La₂Ni₂Ga in Cmmm by r2SCAN meta-GGA => volume per atom 21.5 Å³ per atom
NaLiBa2Nb4O12 in I4/mmm by r2SCAN meta-GGA => volume per atom 13.0 Å³ per atom
TaRh₃ in R3̄m by r2SCAN meta-GGA => volume per atom 14.4 Å³ per atom [experimental value: TaRh3 (Pm-3m): volume = 14.38 Å³/atom (diffraction)]
Pt₄NiAl₂Co₃ in Amm2 by r²SCAN+rVV10 => volume per atom 13.1 Å³ per atom
Ag₃AuO₆ in P1 by DFT (PBEsol) => volume per atom 12.6 Å³ per atom
Ta₄MoVC₆ in C2/m by PET-OMAD-S (machine-learned potential) => volume per atom 10.5 Å³ per atom
LaY₂In₃ in P4/mmm by PET-OMat-S (machine-learned potential) => volume per atom 28.0 Å³ per atom
Pb3SSeTe in P21/m by DFT (PBEsol) => volume per atom 32.1 Å³ per atom
GaAl4P2As3 in I-4m2 by DFT (PBEsol) => volume per atom 21.8 Å³ per atom
Pb₃Sn₂S₂Se₃ in R3m by r2SCAN meta-GGA => volume per atom 27.5 Å³ per atom
SnGeTe2 in Cm by SevenNet-l3i5 (machine-learned potential) => volume per atom 30.9 Å³ per atom
ordered AlP₀.₆As₀.₄ in Cm by PET-OMat-S (machine-learned potential) => volume per atom 21.9 Å³ per atom